Computed values

compound & space group & case & theory & remark & result & measured \\
\hline
ordered Ga$_{0.5}$Al$_{0.5}$N & #156 & ε$_{biax}$ = +2% in the (11$\bar{2}$0) plane, all other strains zero & PBEsol & - & harmonic average of the effective mass of holes over crystal directions 0.550 mₑ; elastic strain energy 11.89 meV atom⁻¹; mean in-plane stress σ$_{∥}$ (positive = tensile) 8.732 GPa & - \\
L12 Ni3Ge & Pm-3m & - & PBEsol & doubtful & mean density of states in a window of roughly ±0.2 eV centred on E$_{F}$ 0.479 states/eV per atom & - \\
ordered ZnS$_{0.5}$Te$_{0.5}$ & #115 & +1.5% biaxial strain parallel to (001) & PBEsol & - & transverse wave speed c$_{T}$ in a polycrystalline solid 2.320 km/s; Debye temperature (elastic) 268.8 K & - \\
ordered InP$_{0.5}$As$_{0.5}$ & #166 & - & r²SCAN+D4 & - & volume 22 Å³ per atom & - \\
sodium tantalum nitride (NaTaN$_{2}$) & #166 & -2.4% biaxial strain parallel to (11$\bar{2}$0) & PBEsol & doubtful & effective mass of electrons 0.56 mₑ & - \\
body-centered cubic V & - & at a pressure of 8 GPa & PBEsol & - & a-axis length 2.922 Å; ρ$_{calc}$ 6.782 g cm⁻³; ⟨d$_{NN}$⟩ 2.530 Å; shortest bond length from V to its first coordination sphere 2.530 Å; longest V bond length in the first coordination shell 2.530 Å; volume change -3.741 % & V (bcc, Im-3m) at ambient pressure: density = 6.1 g/cm³; V (cubic, Im-3m) at ambient pressure: a = 3.02 Å \\
Ti3NbC4 & Pm-3m & - & PBEsol & - & ρ$_{calc}$ 5.793 g cm⁻³; ⟨d$_{NN}$⟩ 2.168 Å; a-axis length 4.337 Å; average distance from Ti to its 6 nearest neighbors 2.168 Å; average distance from Nb to its 6 nearest neighbors 2.168 Å & - \\
Ca$_{3}$BN$_{3}$ & #123 & - & PBEsol & - & shear modulus (VRH average) 27.85 GPa; polycrystalline Young's modulus (Hill) 75.49 GPa; elastic stiffness constant C$_{11}$ 175.1 GPa; elastic stiffness constant C$_{12}$ 39.67 GPa; elastic stiffness constant C$_{13}$ 49.30 GPa & - \\
LiPN2 & I-42d & at 20 GPa & PBE0@PBE & - & calculated bandgap 5.6 eV & - \\
CsCl-type RuSi & Pm-3m & - & optB88-vdW & - & mean density of states in a window of roughly ±0.4 eV centred on E$_{F}$ 0.156 states/eV per atom & - \\
rorisite (CaFCl) & #129 & - & LDA & - & volume 16 Å³ per atom & volume = 17.23 Å³/atom (diffraction) \\
BN & #187 & +3% biaxial strain parallel to (0001) & rev-vdW-DF2 & - & bulk modulus K 105 GPa & unstrained BN (zinc blende, F-43m): bulk modulus = 400 GPa (300 K, adiabatic, derived from elastic constants) \\
AgSn intermetallic & #164 & - & LDA & - & mean density of states in a window of roughly ±0.2 eV centred on E$_{F}$ 0.419 states/eV per atom & - \\
potassium lanthanum oxide (KLaO$_{2}$) & #166 & - & LDA & - & bulk modulus K 79 GPa & - \\
Al$_{3}$PAs$_{2}$ & #119 & - & PBEsol & - & bulk modulus K 77 GPa & - \\
ordered Hf$_{0.25}$Ti$_{0.75}$N & #65 & - & LDA & - & calculated bandgap 0.0 eV & - \\